DFT results

Stillinger-Weber (force field) run on Zn2SeTe [R3m], +3% biaxial strain in the (0001) plane finished: volume = 26.6 Å³/atom
r2SCAN+rVV10 run on Cu5InTe [#123] finished: volume = 15.6 Å³/atom
r2SCAN+SOC run on LuInF4 [#15] finished: volume = 17.7 Å³/atom
rVV10 run on Se [C2/m] finished: volume = 28.9 Å³/atom; vs measured: Se (P21/c): volume 29.25 Å³/atom (150 K, diffraction)
r2SCAN meta-GGA run on Ca3GeO [Imma] finished: volume = 20.9 Å³/atom; vs measured: Ca3GeO (Pm-3m): volume 21.14 Å³/atom (diffraction)
vdW-DF3-opt2 run on RbKZn2P2 [#164] finished: volume = 24.7 Å³/atom
optB88-vdW run on CuIr3 [#65], +1.2% uniaxial strain along [100] finished: volume = 14.2 Å³/atom
N12 run on TiNi2Si2 [I4/mmm] finished: volume = 12.6 Å³/atom